First-principles data

| Formula | Symmetry | System | Method | Remark | Result | measured |
|---|---|---|---|---|---|---|
| BSeCl | Amm2 | - | r2SCAN+D3(BJ) | - | calculated smallest direct gap 2.255 eV | - |
| MgRuO4 | Pnc2 | - | DFT-HSE06 | doubtful: it relaxed to a cell whose proportions differ from the given one's by over 8% | bulk modulus 129 GPa | - |
| In2MgGeO6 | R3 | - | DFT-r2SCAN | - | formation energy -2.06 eV per atom | - |
| ordered Sc0.25In0.5Al0.25N | R-3m | - | PET-MAD-S 1.6 (machine-learned potential) | - | shear modulus (Hill average) 118.6 GPa; Young's modulus (Hill average) 300.4 GPa; elastic constant C11 390.1 GPa; elastic constant C12 150.0 GPa; elastic constant C13 102.5 GPa; elastic constant C33 438.2 GPa | - |
| In2Ga2P2SbAs | P2 | - | PET-OMAD-S (machine-learned potential) | without LO-TO splitting | highest zone-center phonon 312 cm⁻¹ | - |
| Ga3In3Sb2As4 | Cm | - | DFT (LDA) | doubtful: it includes the strain energy of another functional's geometry | formation energy -0.16 eV per atom | - |
| ZrTe4 | P4/mcc | - | DFT (LDA) | - | volume 29.3 Å³ per atom | - |
| Al6TiSc | P4/mmm | - | DFT-PBEsol | - | formation energy -0.43 eV per atom | - |
| V2ScYO8 | I-4 | (001)-plane biaxial strain: +0.75% | DFT-PBEsol | - | volume 11.0 Å³ per atom | - |
| In2B3P5 | Imm2 | on the lattice of Ga2B3P5 | DFT (LDA) | - | density of states within about 0.2 eV of the Fermi level 0.065 states/eV per atom | - |
| AlCl3 | R-3 | pressure: 3 GPa | HSE06+D3 | - | calculated smallest direct gap 6.992 eV | - |
| LaSbS2F2 | Pmn21 | +2.25% biaxial strain in the (001) plane | DFT-HSE06 | - | calculated smallest direct gap 2.441 eV | - |
| vacancy-ordered double perovskite Cs2TeBr6 | - | - | DFT-PBEsol | - | calculated band gap 1.91 eV | optical gap = 1.9 eV (powder, absorption edge) |
| Mg2Zn3Al | R-3m | -1.6% biaxial strain in the (0001) plane | DFT-PBEsol | doubtful | energy relative to the unstrained cell 3.006 meV/atom | - |
| ordered Ga0.4Al0.6N | Imm2 | - | DFT-r2SCAN | - | longest distance from N to its first shell of neighbours 1.962 Å | - |
| Ir2BaBP | I4mm | - | SevenNet-l3i5 (machine-learned potential) | - | lowest optical phonon at the zone centre (negative if imaginary) 71.39 cm⁻¹ | - |
| Ca2Sr2AsS2Cl | Imm2 | - | OFR2 | doubtful: it includes the strain energy of another functional's geometry | formation energy -2.03 eV per atom | - |
| chalcopyrite MgGeP2 | - | uniaxially strained by +0.8% along [001] | DFT-PBEsol | - | volume 22.0 Å³ per atom | - |
| BaMnWO6 | P312 | +2% uniaxial strain along [11-20] | DFT-PBEsol | - | volume 14.3 Å³ per atom | - |
| Ga2Rh | I4/mcm | - | DFT-HSE06 | doubtful | lowest optical phonon at the zone centre (negative if imaginary) 107.2 cm⁻¹ | - |
| ordered Mg0.5Cd0.5O | R-3m | - | DFT-PBEsol | - | volume 11.2 Å³ per atom | - |
| beta-cristobalite SiO2 | I-42d | - | PET-MAD-S 1.6 (machine-learned potential) | - | volume 15.0 Å³ per atom | SiO2 (P3221): volume = 13.03 Å³/atom (diffraction) |
| NiCrBaAs2 | I-4m2 | pressure: 8 GPa | DFT-r2SCAN | doubtful | volume 19.1 Å³ per atom | - |
| chalcopyrite SnMgP2 | - | uniaxially strained by +3.6% along [110] | DFT-PBEsol | doubtful | static dielectric constant 12.3 | - |